r2SCAN gives a Ba$_{2}$InRuO$_{6}$(10$\bar{1}$0) slab (P$\bar{3}$m1, no. 164) a surface energy of 1.11 J m⁻². r2SCAN+U gives Fe$_{2}$O(PO$_{4}$) (C2/c, no. 15) a calculated energy gap of 0.45 eV. G₀W₀@r2SCAN predicts that garnet-type Sr$_{3}$Y$_{2}$Ge$_{3}$O$_{12}$ (start: r²SCAN) has a smallest vertical quasi-particle gap at the G₀W₀ level with an r²SCAN reference of 5.93 eV and an energy difference between the lowest direct and fundamental quasiparticle gaps (G₀W₀, r²SCAN starting point) of 0.00 eV. HSE06 with spin-orbit coupling where it matters, at 300 K predicts that YSc3O6 (P21/m) has a m*$_{DOS}$,e (HSE06) of 1.00 mₑ. r2SCAN gives ThCu$_{5}$Sn (Pnma, no. 62) a formation energy of -0.23 eV per atom. r2SCAN gives SrCu$_{4}$Sn$_{2}$ (I4/mcm, no. 140) a shear modulus of elasticity of 36 GPa and a tensile modulus of 95 GPa. r2SCAN+U gives Sr$_{4}$CuFe$_{3}$O$_{12}$ (Im$\bar{3}$m, no. 229) a calculated density of 5.64 g/cm3, an energy above the convex hull of competing phases of 41 meV per atom and a total density of states (TDOS) at E$_{F}$ of 0.33 per eV per atom. HSE06 gives HgCdO$_{2}$ (C2/m, no. 12) a calculated minimum direct band gap of 1.95 eV. r2SCAN+rVV10 predicts that cubic yttrium(III) oxide (Ia$\bar{3}$, no. 206) has a formation energy of -3.92 eV per atom. In the lab, it shows a formation enthalpy of -1905 kJ/mol (cubic, thermochemical tables). r2SCAN gives ScMnPt$_{2}$ (I4/mmm, no. 139) a max. atomic moment of 4.20 Bohr magnetons, a magnetization of 0.82 T, an absolute spin polarisation at the Fermi level of 10 % and an energy gain of the FM state over the most stable alternative spin configuration of 24 meV per magnetic atom. r2SCAN predicts that a ZrMnSi$_{2}$(103) slab (Immm, no. 71) has an E$_{ad}$ of H using r²SCAN of -0.83 eV, an E$_{ad}$ of Cl using r²SCAN of -2.35 eV and a r²SCAN adsorption energy difference ΔE_H* − ΔE_Cl* of 1.52 eV. r2SCAN+rVV10 predicts that 1T-cobalt ditelluride has an exfoliation energy of 38.5 meV/Å^2 and a non-dispersion part of the exfoliation energy of 21.02 meV/Å^2.